Calculations on Hf2ZrTiS8 [P-42m] with GGA-PBEsol yield a volume of 19.3 Å³ per atom. In the lab, SnCu3 (Pmmn) shows a volume of 14.05 Å³/atom (diffraction). With MACE-MPA-0 (machine-learned potential), we obtain for Cu3Ti-type SnCu3 a volume of 14.4 Å³ per atom. With PET-MAD-S 1.6+D3(BJ) (machine-learned potential), we obtain for InAlGa2Y2N6 [No. 1] (biaxially strained by -0.8% in the (001) plane) a volume of 13.5 Å³ per atom. Calculations on Ga6Se7 [No. 11] (8 GPa) with GGA-PBEsol yield a volume of 18.7 Å³ per atom. With PET-OMAD-S (machine-learned potential), we obtain for In5Ga2SbAs6 [R3m] a volume of 27.5 Å³ per atom. Calculations on Cd4P6ICl [No. 5] (biaxially strained by -0.8% in the (010) plane) with GGA-PBE yield a volume of 23.8 Å³ per atom. With r2SCAN meta-GGA, we obtain for SnZnCdO4 [No. 51] a volume of 12.8 Å³ per atom. With GGA-PBE, we obtain for Co5Cu [P-6m2] (-3% biaxial strain in the (0001) plane) a volume of 10.6 Å³ per atom. Experiment gives unstrained AgF2 (Pbca) a volume of 13.80 Å³/atom (diffraction). With optB88-vdW, we obtain for alpha-AgF2 [Pbca] (+3% biaxial strain in the (001) plane) a volume of 14.3 Å³ per atom. When SnCu (P63/mmc) is measured, the volume is 19.33 Å³/atom (diffraction). With RPBE, we obtain for SnCu [No. 221] a volume of 19.8 Å³ per atom. With GFN1-xTB (tight binding), we obtain for InGaAl2P4 [R3m] (-0.75% biaxial strain in the (10-10) plane) a volume of 22.6 Å³ per atom. Measurements on unstrained GeO2 (P3121) find a volume of 13.54 Å³/atom (298 K, diffraction). With GGA-PBE, we obtain for alpha-quartz GeO2 [P3121] (-0.75% uniaxial strain along [11-20]) a volume of 14.3 Å³ per atom.